CaC2-type barium peroxide (+2% uniaxial strain along [100]) was studied in PBEsol, where its lattice constant c equals 6.732 Å, its ρ_calc equals 5.805 g/cc, its average nearest-neighbor distance equals 1.861 Å, its minimum distance from O to its nearest neighbors equals 1.478 Å, its longest center-to-vertex distance in the O coordination polyhedron equals 1.478 Å and its average lateral strain equals -0.611 %. Experimentally, unstrained BaO2 (C11, tetragonal, I4/mmm) has a = 3.816, c = 6.851 Å. Experimentally, unstrained BaO2 (tetragonal, I4/mmm) has a density of 5.43 g/cm³. beta-Fe2PO5 [I41/amd, #141] (at 2.5 GPa) was studied in r2SCAN, where its average volume per atom equals 11.0 Å3/atom. In the lab, Fe2PO5 (I41/amd) at ambient pressure shows a volume of 11.08 Å³/atom (293 K, diffraction). MoAl2 [Fm-3m, #225] was studied in r2SCAN, where its enthalpy of formation equals 0.44 eV per atom. A sheet of NiCl2 was studied in LDA, where its ionization energy equals 6.29 eV. Within r2SCAN, PbGaSnH [P3m1, #156] is found to have a calculated energy band gap of 0.00 eV. Within PBEsol, AlBAs2 [P-6m2, #187] (remark: doubtful) is found to have a mean density of states in a window of roughly ±0.2 eV centred on EF of 0.053 states/eV per atom. TlI-type silver chloride was studied in PBE0@PBE, where its calculated energy band gap equals 2.52 eV. Experimentally, AgCl (Fm-3m) has a band gap of 3.3 eV (approximate). Within PBE+D3(BJ), Au5Bi [R32] (remark: doubtful: it includes the strain energy of another functional's geometry) is found to have an enthalpy of formation of 0.05 eV per atom. Within SevenNet-l3i5 (machine-learned potential), HfSi3O8 [Immm, #71] is found to have an enthalpy of formation of -2.69 eV per atom. Within PET-OMat-S (machine-learned potential), FeCo3B4 [Pm, #6] is found to have an average volume per atom of 7.8 Å3/atom. Within PET-OMat-S (machine-learned potential), L10 CoNi [P4/mmm, #123] is found to have a bulk elastic modulus of 193 GPa. Within PBEsol, CdZnTe2 [I-42d] is found to have a polycrystalline shear modulus in the Voigt-Reuss-Hill approximation of 18.86 GPa, a Hill-averaged Young's modulus of 49.82 GPa, a total energy with respect to the P3m1 structure of -20.27 meV per atom, a ν (Hill average) of 0.321 and a longitudinal sound velocity vl (polycrystalline) of 3.492 km/s. ordered TlGaSe0.5Te1.5 [Cmcm, #63] was studied in PBE, where its ρ_calc equals 6.703 g/cc, its average nearest-neighbor distance equals 2.790 Å, its cell parameter a equals 12.00 Å, its b-axis length equals 12.20 Å and its lattice constant c equals 6.834 Å. alpha-quartz SiO2 [P3221] (+1% biaxial strain in the (0001) plane, other dimensions held) was studied in PBE (remark: doubtful), where its hole effective mass mh* harmonically averaged over directions equals 3.464 m_0. Within PBEsol, an atomically thin sheet of ZrPtS4 (-2% uniaxial strain in its plane, at right angles to a shortest lattice vector) is found to have a calculated energy band gap of 0.64 eV. Within PBE, HfCoGa5 [P4/mmm] (-0.5% biaxial strain in the (001) plane) is found to have an out-of-plane strain ε⊥ for the (001) orientation of 0.387 %. Within r2SCAN, silver gallium oxide [P3m1, #156] is found to have an enthalpy of formation of -1.08 eV per atom. Mo2N [I41/amd] was studied in PBE (remark: doubtful: it includes the strain energy of another functional's geometry), where its enthalpy of formation equals -0.27 eV per atom. When it is measured, the formation enthalpy is -81.89 kJ/mol (powder, 298 K, combustion calorimetry). BGaAl2Sb4 [Cm, #8] was studied in r2SCAN, where its enthalpy of formation equals 0.00 eV per atom. CoNiSi [F-43m] was studied in PBEsol, where its min. optical phonon freq. at Γ (imag. as negative) equals 241.9 cm^-1. ordered Na2MgSe0.5S1.5 [Pmm2, #25] was studied in SevenNet-l3i5 (machine-learned potential), where its configurational energy (Fmm2 ordering taken as zero) equals 1.627 meV per atom. Within PBEsol, RuCoNiSi6 [P3m1] (+1% biaxial strain in the (0001) plane) is found to have a mean density of states in a window of roughly ±0.2 eV centred on EF of 0.362 states/eV per atom, a strain energy per atom of 2.181 meV per atom and an avg. in-plane stress (+ = tension) of 2.670 GPa. GaSn11 [Cm, #8] was studied in PBEsol, where its minimum distance from Ga to its nearest neighbors equals 2.826 Å and its longest center-to-vertex distance in the Ga coordination polyhedron equals 3.381 Å. Ga2AlP2Sb [Imm2, #44] (-0.75% biaxial strain in the (001) plane) was studied in PBEsol, where its electron effective mass equals 0.16 m_0. Within PET-OMat-S (machine-learned potential), WMoN3F3 [Cm] is found to have an average volume per atom of 16.1 Å3/atom. Within LDA, Li2BiSbO6 [R3, #146] is found to have a calculated energy band gap of 1.59 eV. Within GW (G₀W₀@LDA), Li2CuSb [F-43m, #216] is found to have a calculated direct band gap of 1.477 eV. ordered W0.25Mo0.75S0.75Se1.25 [P3m1, #156] (-1.5% biaxial strain in the (0001) plane) was studied in GFN1-xTB (tight binding) (remark: doubtful: it relaxed to a cell whose proportions differ from the given one's by over 8%), where its calculated energy band gap equals 1.05 eV. tetragonal barium titanate (+0.5% biaxial strain in the (001) plane) was studied in GW (G₀W₀@LDA), where its calculated direct band gap equals 3.730 eV. Experimentally, unstrained BaTiO3 (tetragonal, P4mm) has a smallest direct gap of 3.13 eV (single crystal, 298 K, from k^2 extrapolation, optical absorption edge). Within LDA, Ba2OS [R-3m] (+1% biaxial strain in the (0001) plane) is found to have a calculated energy band gap of 1.84 eV. HgBe3S4 [Pm] (at 4.5 GPa) was studied in r2SCAN, where its electron effective mass equals 0.44 m_0. ZrTaSi2 [P21/m, #11] (-0.8% uniaxial strain along [001]) was studied in PBE, where its average volume per atom equals 16.4 Å3/atom.